Simulation summary

1. Cd2 Hg1 S2 Se1 (P3m1, trigonal): DFT (r2SCAN) m_h* (harmonic average over directions) 0.168 m0
2. Co5 Fe3 Pt8 (Amm2, orthorhombic): DFT (PBEsol) formation energy -0.12 eV/atom
3. cubic BaZrO₃ (Pm-3m, cubic), -1% biaxial strain parallel to (111): DFT (PBE) atomic volume 14.9 A^3/atom; vs measured: unstrained BaZrO3 (Pm-3m): volume = 14.73 Å³/atom (diffraction)
4. Hf1 Ni1 Si2 (P4/mmm, tetragonal): MACE-MPA-0 (machine-learned potential) single-crystal elastic constant C44 79.30 GPa
5. Ge3Si7 (R3m), at 3 GPa: Tersoff (force field) atomic volume 20.1 A^3/atom
6. Al1 As1 Ga2 Sb2 (P3m1, trigonal), +1.5% biaxial strain parallel to (0001): DFT-LDA E(ε) − E(0) 4.710 meV per atom, direction-averaged in-plane stress σ_ip (positive for tension) 1.863 GPa
7. ferroelectric LiNbO3 (R3c): DFT (PBE) computed band gap 3.51 eV; vs measured: band gap = 4.2 eV (trigonal, single crystal)
8. Sn3Se4S2, sheet, +2% uniaxial strain in its plane, at right angles to a shortest lattice vector, other dimensions held: DFT (PBEsol) m_h* (harmonic average over directions) 0.415 m0, E(ε) − E(0) 2.962 meV per atom, σ_2D (uniaxial, tensile positive) 1.254 N/m
9. Nb1 O9 Sr3 Zr2 (P-3m1, trigonal): DFT (PBEsol) computed band gap 0.00 eV
10. Cd1 Pb5 Te6 (C2/m, monoclinic), ε_[100] = -2%, uniaxial: DFT (PBEsol) (remark: doubtful: the gap is so narrow that the bands may be inverted) m_h* (harmonic average over directions) 0.147 m0
11. Al4 As2 N1 Sb1 (R3m, rhombohedral): MACE-MPA-0 (machine-learned potential) lowest zone-centre optic mode frequency (negative when imaginary) 50.87 cm^-1
12. Mo1 Te2, freestanding sheet: DFT (r2SCAN) electron affinity χ 3.95 eV
13. O6 Sn1 Sr2 Ti1 (P4/mmm, tetragonal): DFT (PBE) density 5.556 g cm⁻³, mean nearest-neighbour distance 2.147 Å, length of lattice vector a 4.036 Å, c-axis lattice parameter 8.034 Å, average Ti-site bond length (6 nearest neighbors) 1.990 Å
14. Ge1 S1 Se3 Sn1, freestanding sheet: DFT (PBEsol) (remark: without LO-TO splitting) highest phonon wavenumber at q = 0 (without LO–TO splitting) 324 cm^-1
15. Pt (Fm-3m): DFT (PBE) B_0 250 GPa; vs measured: bulk modulus = 279 GPa
16. Ba2 S3 (I4₁md, tetragonal): DFT (PBEsol) length of lattice vector a 5.884 Å, c-axis lattice parameter 15.91 Å, density 4.470 g cm⁻³, mean nearest-neighbour distance 2.666 Å, shortest bond length from S to its first coordination sphere 2.098 Å, longest S bond length in the first coordination shell 3.217 Å; vs measured: a = 6.112, c = 15.95 Å (single crystal, X-ray diffraction), density = 4.13 g/cm³ (single crystal, X-ray density, X-ray diffraction)